DFT results

CdS (space group P63mc), on the lattice of HgS by DFT (PBE) => calculated lowest direct band-gap energy E_dir 1.015 eV; vs measured: unstrained CdS (P63mc): band gap = 2.4 eV (295 K)
PdNiGe₂ (space group Pmc2₁, no. 26), -1.5% equibiaxial strain in (001) by PET-MAD-S 1.6 (machine-learned potential) => volume per atom 14.5 Å3/atom
SnO, ultrathin sheet, ε = +1% along the shortest lattice translation, zero transverse strain by DFT (PBEsol) => VBM depth below vacuum 5.49 eV
V₆PtPd (space group P4/mmm, no. 123), +1% equibiaxial strain in (001), other strain components zero by MACE-MPA-0 (machine-learned potential) => total energy per atom referenced to zero strain 3.488 meV atom⁻¹, average in-plane stress (σ_xx + σ_yy)/2 (tensile > 0) 3.953 GPa
TiSn₃S₄Se₄ (space group C2/m, no. 12), +1% equibiaxial strain in (010) by r2SCAN meta-GGA => distance from S to its farthest first-shell neighbor 2.600 Å, out-of-plane strain normal to (010) -0.539 %
CaF2-type PtAl₂ by DFT (PBE) => volume per atom 17.8 Å3/atom; vs measured: volume = 17.20 Å³/atom (diffraction)
anti-Ruddlesden-Popper Ca4Sb2O (space group I4/mmm), -3% biaxial strain in the (001) plane by PBE+D4 => total energy per atom referenced to zero strain 18.38 meV atom⁻¹, average in-plane stress (σ_xx + σ_yy)/2 (tensile > 0) -4.156 GPa
dhcp Al, +2% equibiaxial strain in (0001) by MEAM (force field) => total energy per atom referenced to zero strain 5.217 meV atom⁻¹, average in-plane stress (σ_xx + σ_yy)/2 (tensile > 0) 2.397 GPa
ordered Si₀.₂₅Ge₁.₇₅Mo (space group Pm, no. 6) by DFT (PBEsol) => enthalpy of formation -0.29 eV/atom
ordered W₀.₅Mo₀.₅Te₂, ultrathin sheet, +2% uniaxial strain along the shortest lattice vector by DFT (PBEsol) => calculated electronic band gap 0.00 eV
GdYO₂ (space group R3m, no. 160) by MACE-MPA-0 (machine-learned potential) => enthalpy of formation -2.85 eV/atom
cubic perovskite KGeI₃ by r2SCAN+D3(BJ) => calculated electronic band gap 0.48 eV
α-NaMnO₂ by DFT (PBEsol) (remark: not the ground state) => total magnetic moment per atom 1.00 μ_B/atom
InHgS (space group P4/mmm, no. 123) by PET-MAD-S 1.6 (machine-learned potential) => G_VRH 9.82 GPa, Hill-averaged Young's modulus 26.79 GPa, frequency of the highest optical mode at Γ in the computed cell 211.2 cm⁻¹
CuSe (space group P4/nmm, no. 129), -2.25% uniaxial strain parallel to [100] by PBE+D3(BJ) (remark: without LO-TO splitting) => highest Γ-point phonon frequency 242 cm⁻¹; vs measured: unstrained CuSe (hexagonal CuSe, P63/mmc): highest zone-centre phonon = 262 cm⁻¹ (powder, micro-Raman spectroscopy)
Li₆O₂ClBr (space group P4/mmm, no. 123), +3.6% uniaxial strain parallel to [001] by r2SCAN+D4 (remark: doubtful) => lowest optical-branch frequency at the BZ center (negative for an imaginary mode) 120.3 cm⁻¹